First-principles data

LiSrAlF6 (space group P-31c), (10-11) surface
functional: DFT (r2SCAN)
surface energy σ: 0.67 J/m²

tetragonal CaB2C2 (space group I4/mcm, #140)
functional: r2SCAN+rVV10
mean atomic volume: 10.5 Å³/atom

ZnGaPS (space group R3m)
functional: r2SCAN+rVV10
mean atomic volume: 19.8 Å³/atom

Pb2SnO4 (space group Pbam)
functional: HSE06+D3
mean atomic volume: 16.9 Å³/atom

(11-20)-oriented hexagonal Sr3Ca3RhPd2 surface (space group P-62m, #189)
functional: r2SCAN+rVV10
surface energy σ: 0.66 J/m²

(112)-oriented tetragonal Ti2Os4AlSb surface (space group P4/mmm, #123)
functional: DFT (r2SCAN)
surface energy σ: 2.55 J/m²

rhombohedral KHf4N5 (space group R-3m, #166)
functional: r2SCAN+rVV10
bulk modulus B: 184 GPa

BaPbS2 (space group P21/c)
functional: r2SCAN+rVV10
maximum eigenvalue of the hole effective-mass tensor: 0.57 m0
energy separation to the next band at the valence band maximum: 0.10 eV
minimum VB1–VB2 splitting over states near the VBM: 0.00 eV
depth of the highest opposite-spin valence state below the valence band maximum: 0.00 eV

Ni6In2O9 (space group R-3)
functional: r2SCAN+U
maximum local magnetic moment: 1.67 μ_B
μ_0M_s: 0.00 T
lowest energy among non-FM spin configurations, referenced to FM: -55 meV per magnetic atom

(11-20)-oriented rhombohedral Ti4CoBe3 surface (space group R-3m, #166)
functional: DFT (r2SCAN)
work function Φ: 4.13 eV

orthorhombic Cs2Li2BeAl2As4 (space group Ibam, #72)
functional: hybrid DFT (HSE06)
computed minimum direct band gap: 1.00 eV
computed SOC-corrected band gap: 0.70 eV

trigonal Cs2Rb4CaV2O8Te (space group P-3m1, #164)
functional: DFT (r2SCAN)
ρ_calc: 3.38 g/cm³
ΔE vs. competing phases: -6 meV/atom
E_coh: 4.63 eV/atom

rhombohedral Sr2TeBr2 (space group R-3m, #166)
functional: r2SCAN+rVV10
ρ_calc: 4.16 g/cm³
E_coh: 4.08 eV/atom

tetragonal Pd2Pt2Be3 (space group I4/mmm, #139)
functional: DFT (r2SCAN)
ρ_calc: 12.66 g/cm³
ΔE vs. competing phases: 39 meV/atom
E_coh: 5.05 eV/atom
density of states at the Fermi energy: 0.22 per eV per atom

β-InSe (space group P63/mmc)
functional: hybrid DFT (HSE06)
computed minimum direct band gap: 1.20 eV
computed SOC-corrected band gap: 1.17 eV
observed: band gap 1.34 eV (as the energy of the lowest free exciton, at 17 K, by optical absorption, on a single crystal), band gap 1.27 eV (300 K, optical absorption)

(100)-oriented ullmannite-type BiIrSe surface
functional: DFT (r2SCAN)
remark: on (100), next to Ir
r2SCAN dissociative adsorption energy of H2 (adjacent fragments): -0.81 eV

(001)-oriented monoclinic Tl2ThTe3 surface (space group P2_1/m, #11)
functional: r2SCAN+rVV10
ionisation energy: 4.61 eV

wurtzite magnesium selenide
functional: r2SCAN+rVV10
formation enthalpy: -1.45 eV/atom
observed: MgSe (Fm-3m): formation enthalpy -293 kJ/mol, or -1.52 eV/atom (powder, tabulated experimental enthalpy)

TlVO3 (space group Pnma)
functional: r2SCAN+U+rVV10
ρ_calc: 6.13 g/cm³
ΔE vs. competing phases: 19 meV/atom
observed: TlVO3 (Pbcm): density 6.09 g/cm³ (290 K)

rhombohedral HfVO3 (space group R-3, #148)
functional: r2SCAN+U
computed SOC-corrected band gap: 2.39 eV

tetragonal AgBe2AlTe4 (space group I-4, #82)
functional: hybrid DFT (HSE06)
computed bandgap energy: 2.33 eV

tetragonal Sr5Sn2IF (space group I4/mcm, #140)
functional: DFT (r2SCAN)
magnetic moment per atom: 0.00 μ_B/atom

orthorhombic SrTaO3 (space group Pnma, #62)
functional: DFT (r2SCAN)
ρ_calc: 8.06 g/cm³
ΔE vs. competing phases: 72 meV/atom
E_coh: 6.78 eV/atom
density of states at the Fermi energy: 0.24 per eV per atom

tetragonal CeThO4 (space group I4_1/amd, #141)
functional: DFT (r2SCAN)
formation enthalpy: -3.95 eV/atom